formula & symmetry & observed & functional & result \\
\hline
orthorhombic Na$_2$ZnSe$_2$ & Ibam & band gap 2.9 eV (powder, diffuse reflectance) & DFT-HSE06 & calculated least direct gap 2.95 eV \\
BaReN3 & C2/c & - & DFT-HSE06 & calculated least direct gap 2.93 eV; calculated band gap with spin-orbit coupling 2.74 eV \\
MgIn2S4 & P4122 & - & DFT-HSE06 & calculated least direct gap 2.24 eV; calculated band gap with spin-orbit coupling 2.12 eV \\
GaNaTe₂ & No. 140 & - & DFT-HSE06 & calculated least direct gap 1.10 eV; calculated band gap with spin-orbit coupling 0.83 eV; density 4.98 g/cm³; energy above competing phases 9 meV/atom \\
tetragonal CdIn$_2$SiAs$_4$ & I$\bar{4}$2m & - & HSE06+D3 & calculated least direct gap 1.18 eV; calculated band gap with spin-orbit coupling 1.09 eV; density 5.54 g/cm³; energy above competing phases 5 meV/atom \\
rhombohedral zinc fluorogermanate & R$\bar{3}$ & - & DFT-HSE06 & calculated least direct gap 7.31 eV \\
orthorhombic lithium tetrathioantimonate & Pmn2$_1$ & - & DFT-HSE06 & calculated least direct gap 3.43 eV; calculated band gap with spin-orbit coupling 3.34 eV \\
tetragonal GaSiO$_3$ & I4$_1$/a & - & DFT-HSE06 & calculated least direct gap 4.44 eV \\